crystal	symmetry	case	measured	method	remark	result
hcp zinc metal	P6_3/mmc	+2% [0001] uniaxial strain	-	PBE+D3(BJ)	-	average DOS within approximately ±0.2 eV of the Fermi level 0.188 states/eV per atom; uniaxial stress σ (positive in tension) 2.915 GPa
Au5Cu3	I4/mmm	-1.6% [110] uniaxial strain	-	PBEsol	-	average DOS within approximately ±0.2 eV of the Fermi level 0.282 states/eV per atom; strain energy per atom 0.832 meV per atom; uniaxial stress σ (positive in tension) -1.044 GPa
B20 manganese silicide	P2_13	-	ordered moment = 0.4 μB (cubic B20, for Mn, 0 K)	r2SCAN	-	average DOS within approximately ±0.2 eV of the Fermi level 0.447 states/eV per atom; spin polarization near the Fermi level 7.63 %; largest local spin magnetic moment μ_spin 2.037 μ_B
rock-salt titanium(III) nitride	Fm-3m	-	-	LDA	-	average DOS within approximately ±0.2 eV of the Fermi level 0.425 states/eV per atom; mean Fermi speed 7.008 10⁵ m/s
PdRh	P4/mmm	-3.6% [110] uniaxial strain	-	SCAN	-	average DOS within approximately ±0.2 eV of the Fermi level 1.707 states/eV per atom; mean Fermi speed 3.622 10⁵ m/s; strain energy per atom 11.76 meV per atom; uniaxial stress σ (positive in tension) -6.588 GPa
BiLi	P4/mmm	+0.8% [100] uniaxial strain	-	LDA (VWN)+SOC	-	average DOS within approximately ±0.2 eV of the Fermi level 0.327 states/eV per atom; mean Fermi speed 11.35 10⁵ m/s
Co3Mo	P-6m2	-	-	r2SCAN	-	average DOS within approximately ±0.2 eV of the Fermi level 0.991 states/eV per atom; mean Fermi speed 3.238 10⁵ m/s; spin polarization near the Fermi level -46.72 %; largest local spin magnetic moment μ_spin 1.893 μ_B
zinc germanium dinitride (ZnGeN2)	Ima2	P = 20 GPa	-	PBEsol	-	average DOS within approximately ±0.2 eV of the Fermi level 0.092 states/eV per atom
Ba2ZrNbO6	P4/mmm	started as P4mm	-	PBE	-	average DOS within approximately ±0.2 eV of the Fermi level 0.234 states/eV per atom; energy difference ΔE with respect to the P4/mmm phase 0.00 meV per atom
TiNbRu4PtAl3	Amm2	-	-	PBEsol	doubtful	average DOS within approximately ±0.2 eV of the Fermi level 0.245 states/eV per atom
TaW2N3	P-3m1	at 9 GPa	-	r2SCAN	-	average DOS within approximately ±0.2 eV of the Fermi level 0.455 states/eV per atom
NbTiSr2O6	P4/mmm	ε_biax = -3% in the (001) plane	-	PBE	-	average DOS within approximately ±0.2 eV of the Fermi level 0.193 states/eV per atom; strain energy per atom 30.37 meV per atom; half-trace of the in-plane stress tensor (compression negative) -13.14 GPa
W3Ag	P2/m	+2% biaxial strain in the (010) plane	-	PBE	-	average DOS within approximately ±0.2 eV of the Fermi level 0.710 states/eV per atom; strain energy per atom 14.84 meV per atom; half-trace of the in-plane stress tensor (compression negative) 7.056 GPa
Cu2Be	Fd-3m	-	-	PBEsol	-	average DOS within approximately ±0.2 eV of the Fermi level 0.485 states/eV per atom
SnCuAg2	Pm	+2.4% [010] uniaxial strain	-	PBE	-	average DOS within approximately ±0.2 eV of the Fermi level 0.290 states/eV per atom; uniaxial stress σ (positive in tension) 1.285 GPa
Ni2CoSi6	Immm	-	-	PBE	-	average DOS within approximately ±0.2 eV of the Fermi level 0.162 states/eV per atom